DFT results

With HSE06@PBE, we obtain for ordered PbS0.5Se0.5 [P4/mmm] a calculated electronic band gap of 0.70 eV. As measured, PbS0.5Se0.5 (alloy, Fm-3m) has a band gap of 0.33 eV (300 K).
With PBE+D3(BJ), we obtain for LuTlPI [R3m] ((0001)-plane biaxial strain: -3.6%) a calculated electronic band gap of 1.80 eV.